Simulation summary

- tin antimonide (P4/mmm): DFT (PBEsol) average volume per atom 28.3 Å^3/atom; vs expt.: SnSb (Fm-3m): volume = 28.79 Å³/atom (diffraction)
- In4AlSb5 (Cm), (010) surface, 4.6 Å film: SevenNet-l3i5 (machine-learned potential) surface energy per unit area 0.30 J/m2
- C5Hf2Si3 (P3m1), neutral Si vacancy (site 3 of 3), 30-atom supercell, referenced to the pure elements: DFT (PBEsol) defect formation enthalpy ΔHf 7.23 eV
- (11-20) 9R lithium metal surface, 4.6 Å slab: DFT (PBEsol) WF 3.00 eV; vs expt.: Li (phase not stated): work function = 2.9 eV (polycrystal, flagged as not well substantiated, field emission)